Computed values

We ran vdW-DF2 on Cu7Sn3 (C2/m) and found that its density of states within about 0.2 eV of the Fermi level is 0.310 states/eV per atom. When FeMnNbHf (F4̄3m) is calculated with LDA, the density of states within about 0.2 eV of the Fermi level is 0.471 states/eV per atom and the mean Fermi velocity is 2.674 10⁵ m/s. When Ga₂Ru₃Mo₃ (R3m) (+1% biaxial strain in the (0001) plane) is calculated with GGA-PBEsol, the density of states within about 0.2 eV of the Fermi level is 0.496 states/eV per atom, the energy relative to the unstrained cell is 3.522 meV/atom and the mean in-plane stress, positive in tension is 3.937 GPa. When Co₃Mn (P6₃/mmc) (+2% biaxial strain in the (0001) plane) is calculated with AM05, the density of states within about 0.2 eV of the Fermi level is 1.671 states/eV per atom, the spin polarisation near the Fermi level is 37.05 % and the largest spin moment on one atom is 0.560 μB. In experiments on unstrained Co0.75Mn0.25 (alloy, Fm-3m), the ordered moment is 0.6 μB (for Co, average moment). When Re₂WS₆ (P6̄m2) is calculated with r²SCAN, the density of states within about 0.2 eV of the Fermi level is 0.691 states/eV per atom. We ran r²SCAN on Al₆TiCo (P6̄m2) (on the lattice of CoCuAl6) and found that its density of states within about 0.2 eV of the Fermi level is 0.362 states/eV per atom. When hexagonal close-packed Ta is calculated with r²SCAN, the density of states within about 0.2 eV of the Fermi level is 1.252 states/eV per atom. We ran r²SCAN on CoSe (I4/m) and found that its density of states within about 0.2 eV of the Fermi level is 0.734 states/eV per atom. We ran OFR2 on Ga₂Mg (I4/mmm) and found that its density of states within about 0.2 eV of the Fermi level is 0.363 states/eV per atom. We ran r²SCAN+D3(BJ) on VZrHfSe₆ (R3) (on the lattice of HfZrTaSe6) and found that its density of states within about 0.2 eV of the Fermi level is 0.352 states/eV per atom, its spin polarisation near the Fermi level is 70.04 % and its largest spin moment on one atom is 1.457 μB. When Al₅Cu₂AgNi₂ (C2/m) is calculated with GGA-PBEsol, the density of states within about 0.2 eV of the Fermi level is 0.282 states/eV per atom. We ran vdW-DF3-opt1 on Ni₃Mo (P6₃/mmc) and found that its density of states within about 0.2 eV of the Fermi level is 1.030 states/eV per atom. When AgTi (Pm3̄m) is calculated with AM05, the density of states within about 0.2 eV of the Fermi level is 1.100 states/eV per atom, the mean Fermi velocity is 2.721 10⁵ m/s, the spin polarisation near the Fermi level is -2.14 % and the largest spin moment on one atom is 0.700 μB. We ran r²SCAN on CoRu2Pd3 (R32) and found that its density of states within about 0.2 eV of the Fermi level is 1.149 states/eV per atom, its spin polarisation near the Fermi level is -0.92 % and its largest spin moment on one atom is 2.091 μB. When MoTi (P4/nmm) is calculated with HSE, the density of states within about 0.2 eV of the Fermi level is 1.038 states/eV per atom and the mean Fermi velocity is 3.947 10⁵ m/s. When Cr₂Ti₂C₃ (R3̄m) (on the lattice of Ti2Mo2C3) is calculated with HSE (remark: doubtful: the cells may be in different spin or electronic states, so their differences needn't come from the stated change), the density of states within about 0.2 eV of the Fermi level is 0.393 states/eV per atom.